First-principles data

Within DFT-r2SCAN, Zn₂Mn₂KAs₃ (No. 51) is found to have a volume of 21.9 Å³/atom.

Within DFT-r2SCAN, MoWCa₆O₁₂ (No. 148) is found to have a volume of 13.8 Å³/atom.

CaSbTe (No. 129) was studied in DFT-r2SCAN, where its volume equals 35.2 Å³/atom.

Within r²SCAN+U, V₄O₉F₂ (No. 107) is found to have a volume of 16.2 Å³/atom.

Within DFT-r2SCAN, MoLiF₄ (No. 2) is found to have a volume of 11.1 Å³/atom.

Measurements on Ru4Ba7O15Br2 (R-3m) find a volume of 18.31 Å³/atom (diffraction). Ru₄Ba₇O₁₅Br₂ (No. 166) was studied in DFT-r2SCAN, where its volume equals 18.5 Å³/atom.

PbBF₅ (No. 129) was studied in DFT-r2SCAN, where its volume equals 18.1 Å³/atom.

Experimentally, CoS2 (Pa-3) has a volume of 14.16 Å³/atom (295 K, diffraction). Within DFT-PBE, pyrite CoS₂ is found to have a volume of 13.9 Å³/atom.

CsBrF (No. 139) was studied in r²SCAN+rVV10, where its volume equals 29.8 Å³/atom.

IrF₅ (No. 63) was studied in DFT-PBE, where its volume equals 20.6 Å³/atom.

Within r²SCAN+U, Cr₂Fe₂Li₃O₈ (No. 12) is found to have a volume of 9.5 Å³/atom.

Within DFT-HSE06, Ac2BeO4 (C2/m) is found to have a volume of 14.1 Å³/atom.

Within DFT-r2SCAN, AlCdCsSe₃ (No. 17) is found to have a volume of 29.8 Å³/atom.

GaRh₂ (No. 139) was studied in DFT-PBE, where its volume equals 14.1 Å³/atom.

CrV (No. 65) (spin-paired calculation) was studied in DFT-r2SCAN, where its volume equals 12.2 Å³/atom.

FeLaBaO₄ (No. 107) was studied in DFT-HSE06, where its volume equals 14.6 Å³/atom.